Computed values

We ran vdW-DF-cx on C15 HfZn2 and found that its volume is 15.8 Å³ per atom. Experiment gives HfZn2 (Fd-3m) a volume of 16.34 Å³/atom (diffraction).